MnAu2 (I4/mmm): calculated and measured properties

Net moment: calculated: LDA (VWN) 1.327 μB/atom; SCAN+rVV10 1.383 μB/atom; rSCAN 1.358 μB/atom; LDA 1.29 μB/atom; WC 1.321 μB/atom; OFR2 1.344 μB/atom; HSE06 1.461 μB/atom; r²SCAN 1.403 μB/atom; optB86b-vdW 1.323 μB/atom; PBE 1.345 μB/atom; HISS 1.485 μB/atom; PBEsol 1.323 μB/atom; r²SCAN+rVV10 1.395 μB/atom; TPSS 1.356 μB/atom | measured: 1.13 μB (saturation moment per atom, tetragonal, in a saturating field, field-induced ferromagnetic state, fields up to 300 kOe, pulsed-field magnetization); 1.16 μB (saturation moment per atom, in a saturating field, field-induced ferromagnetic state, above 20 kOe)
Density: calculated: PBE 14.72 g/cm³; r²SCAN 14.84 g/cm³; PBEsol 15.54 g/cm³ | measured: 15.33 g/cm³ (body-centred tetragonal, powder, Debye-Scherrer X-ray diffraction)
Lattice constant a: calculated: PBE 3.397 Å; PBEsol 3.339 Å; r²SCAN 3.383 Å | measured: 3.37 Å
Lattice constant c: calculated: PBE 8.791 Å; r²SCAN 8.751 Å; PBEsol 8.63 Å | measured: 8.759 Å (quoted experimental cell)